NbSe2Cl2 (#12) | r2SCAN meta-GGA | formation energy from the elements: -1.13 eV per atom
Na3TlSe (I4/mmm) | r²SCAN+rVV10 | formation energy from the elements: -0.76 eV per atom
alpha-zinc silicate | r2SCAN meta-GGA | formation energy from the elements: -2.26 eV per atom; vs expt.: formation enthalpy -1642 kJ/mol (trigonal)
HfSeS2 (#6) | r²SCAN+D4 | formation energy from the elements: -1.33 eV per atom
sodium beryllium titanium oxide (Na2BeTiO4) (#7) | r2SCAN meta-GGA | formation energy from the elements: -2.69 eV per atom
strontium tin sulfide (SrSn3S4) (#160) | r²SCAN+rVV10 | formation energy from the elements: -0.97 eV per atom
BaThTe4 (C2/m) | r²SCAN+rVV10 | formation energy from the elements: -1.48 eV per atom
LaBi3As4 (Pm-3m) | r²SCAN+rVV10 | formation energy from the elements: -0.41 eV per atom
molybdenum trioxide (MoO3) (#160) | r²SCAN+D4 | formation energy from the elements: -2.07 eV per atom; vs expt.: MoO3 (Pnma): formation enthalpy -745.3 kJ/mol (298 K, Kubaschewski thermochemical tables)
magnesium titanium nitride (MgTi3N4) (#166) | r2SCAN meta-GGA | formation energy from the elements: -1.76 eV per atom
LiIr3 (Imm2) | r2SCAN meta-GGA | formation energy from the elements: -0.20 eV per atom
vanadium antimonide (VSb) (#109), no spin | r2SCAN meta-GGA | formation energy from the elements: 0.03 eV per atom
tellurite (tellurium dioxide) | r²SCAN+rVV10 | formation energy from the elements: -1.11 eV per atom; vs expt.: formation enthalpy -77.1 kcal/mol (tellurite)
Ag2TeI6 (#162) | r²SCAN+D4 | formation energy from the elements: -0.20 eV per atom
KTbTl4Pb2 (P4/mmm) | r2SCAN meta-GGA | formation energy from the elements: -0.18 eV per atom
silver palladium iodide (Ag2PdI6) (#12) | r²SCAN+rVV10 | formation energy from the elements: -0.14 eV per atom
sodium zinc aluminum arsenide (Na2Zn2AlAs3) (#186) | DFT (PBE) | formation energy from the elements: -0.44 eV per atom
Th2N2ClF (#160) | HSE06 hybrid DFT | formation energy from the elements: -2.60 eV per atom
cesium gallium hydride (CsGaH4) (#160) | r2SCAN meta-GGA | formation energy from the elements: -0.26 eV per atom
WO2 (Pbcn) | r2SCAN meta-GGA | formation energy from the elements: -2.05 eV per atom; vs expt.: WO2 (P21/c): formation enthalpy -134 kcal/mol
intermetallic LiTcGa2 (#139) | r2SCAN meta-GGA | formation energy from the elements: -0.26 eV per atom
strontium iodate (Sr(IO3)2) (#4) | r2SCAN meta-GGA | formation energy from the elements: -1.09 eV per atom; vs expt.: Sr(IO3)2 (P-1): formation enthalpy -1019.2 kJ/mol (298 K)
LiBaTeF (#129) | r2SCAN meta-GGA | formation energy from the elements: -2.59 eV per atom
lanthanum manganite (LaMnO3) (#167) | r2SCAN meta-GGA | formation energy from the elements: -3.01 eV per atom; vs expt.: LaMnO3 (Pnma): formation enthalpy -1425 kJ/mol (298.15 K, experimental standard enthalpy)
RbKI3 (Cm) | r²SCAN+rVV10 | formation energy from the elements: -1.28 eV per atom
calcium thorium sulfide (CaTh2S3) (#139) | r²SCAN+rVV10 | formation energy from the elements: -2.17 eV per atom
NiAs-type cobalt monoantimonide (#194) | DFT (PBEsol) | formation energy from the elements: -0.21 eV per atom; vs expt.: formation enthalpy -39.2 kJ/mol (at 298 K, by direct synthesis calorimetry)
lutetium zinc aluminum hydride (LuZnAlH) (#129) | r2SCAN meta-GGA | formation energy from the elements: -0.50 eV per atom
AlPCl8 (#216) | r²SCAN+D4 | formation energy from the elements: -1.25 eV per atom
SrIr2SiP (#107) | DFT (PBEsol) | formation energy from the elements: -0.87 eV per atom
palladium beryllium silicide (Pd2BeSi) (#225) | r2SCAN meta-GGA | formation energy from the elements: -0.46 eV per atom
rubidium niobate (RbNbO3) (#99) | r2SCAN meta-GGA | formation energy from the elements: -2.71 eV per atom